Simulation summary

Experiment gives SbAs (R3m) a = 4.066, c = 10.889 Å (single crystal, 295 K, single-crystal X-ray diffraction). Experiment gives SbAs (hexagonal, R-3m) a density of 6 g/cm³ (298 K). When antimony arsenide (space group R3m) is calculated with DFT-r2SCAN, the cell parameter a is 4.068 angstrom, the unit-cell parameter c is 11.08 angstrom, the ρ is 6.167 g/cm^3 and the ⟨d_NN⟩ is 2.729 angstrom.
When Mg2Pb4S5Se (space group P3m1) is calculated with PET-OMat-S (machine-learned potential), the ΔE_f is -0.68 eV atom⁻¹.
Experiment gives HfO2 (monoclinic, P21/c) a formation enthalpy of -1144.7 kJ/mol (298 K). When rutile hafnium oxide is calculated with DFT-PBE (remark: doubtful: it includes the strain energy of another functional's geometry), the ΔE_f is -3.54 eV atom⁻¹.
We ran DFT-r2SCAN on Cu7GeO8 (space group Cm) and found that its theoretical energy band gap is 0.00 eV.
We ran DFT-PBEsol on MnMoS3 (space group P21/m) (remark: not the ground state) and found that its ρ is 4.871 g/cm^3, its ⟨d_NN⟩ is 2.285 angstrom, its cell parameter a is 6.650 angstrom, its lattice parameter b is 3.137 angstrom, its unit-cell parameter c is 8.677 angstrom and its β (conventional cell) is 111.5 deg.
We ran DFT-r2SCAN on AgSn (space group P3m1) and found that its cell parameter a is 3.214 angstrom, its unit-cell parameter c is 9.910 angstrom, its ρ is 8.487 g/cm^3, its ⟨d_NN⟩ is 2.942 angstrom and its shortest Sn nearest-neighbor distance is 3.017 angstrom.
We ran DFT-PBEsol on V6GaGe (space group Pm-3) (+1% biaxial strain in the (001) plane) and found that its V/N is 13.3 Å^3/atom.
We ran DFT-r2SCAN on ordered MoSi0.5Ge1.5 (space group Pm) (+3% biaxial strain in the (001) plane) and found that its distance from silicon to the furthest atom in its first coordination sphere is 3.089 angstrom and its perpendicular strain ε_⊥ along the (001) normal is -1.373 %.
When a 2D sheet of WReO6 (-0.5% biaxial strain in its plane) is calculated with DFT-PBEsol (remark: doubtful), the E_vac − E_F is 6.68 eV.
When Ca2MnFeSi2 (space group P-4m2) is calculated with SevenNet-0 (machine-learned potential), the elastic stiffness c44 is 30.80 GPa.
When Ni6BSi2 (space group P-62m) is calculated with DFT-PBEsol, the electronic DOS in a window of about ±0.2 eV centered on the Fermi energy is 0.441 states/eV per atom.
We ran DFT-r2SCAN on Mo5Ag2 (space group Fmmm) (-2.25% biaxial strain in the (001) plane, other dimensions held) and found that its electronic DOS in a window of about ±0.2 eV centered on the Fermi energy is 0.635 states/eV per atom, its strain energy is 29.87 meV/atom and its average of the two in-plane principal stresses (tension taken as positive) is -13.74 GPa.
When rock salt vanadium carbide (-1.6% biaxial strain in the (001) plane) is calculated with PET-MAD-S 1.6 (machine-learned potential), the wavenumber of the lowest-lying optical phonon at the Brillouin zone centre (negative if imaginary) is 517.2 cm-1.
When InAlO3 (space group P63/mmc) (at 6 GPa) is calculated with GW (G0W0 from PBE), the theoretical minimum direct energy gap is 4.439 eV.
When Sc2InGaO6 (space group R3) (-2.25% biaxial strain in the (0001) plane, other dimensions held) is calculated with DFT-PBEsol, the conduction-band effective mass is 0.50 m₀.
When half-Heusler ScNiBi (space group F-43m) is calculated with DFT-PBE, the theoretical minimum direct energy gap is 1.058 eV.
We ran DFT (LDA) on ordered FeSn0.25Ge1.75 (space group Amm2) (-2% biaxial strain in the (100) plane) and found that its electronic DOS in a window of about ±0.4 eV centered on the Fermi energy is 0.596 states/eV per atom, its spin polarization near E_F is -34.48 % and its max. atomic spin moment m_s is 1.315 Bohr magnetons.
We ran PET-OMat-S (machine-learned potential) on TaWCN (space group P3m1) and found that its wavenumber of the lowest-lying optical phonon at the Brillouin zone centre (negative if imaginary) is 63.36 cm-1.
In the lab, BN (phase not stated) shows a band gap of 6.4 eV (300 K, indirect). We ran PBE0 on w-boron nitride and found that its theoretical energy band gap is 7.33 eV.
When Na2HgF4 (space group I4/mmm) (at 2 GPa) is calculated with DFT-r2SCAN, the conduction-band effective mass is 0.63 m₀.
We ran optB88-vdW on Re2V2S7Se (space group Pm) (remark: doubtful: it includes the strain energy of another functional's geometry) and found that its ΔE_f is -0.76 eV atom⁻¹.
When Si5Ge7 (space group Cm) is calculated with DFT-PBEsol, the ΔE_f is 0.02 eV atom⁻¹.
When MoFeSn (space group P63/mmc) (-2% biaxial strain in the (0001) plane) is calculated with DFT-PBEsol, the V/N is 14.9 Å^3/atom.
We ran DFT-PBEsol on InGaAl2O6 (space group Cm) (+4.5% biaxial strain in the (010) plane) and found that its cell parameter a is 12.88 angstrom, its lattice parameter b is 3.001 angstrom, its unit-cell parameter c is 6.156 angstrom, its ρ is 4.800 g/cm^3, its ⟨d_NN⟩ is 1.883 angstrom and its minimum first-shell coordination distance d_min of O is 1.799 angstrom.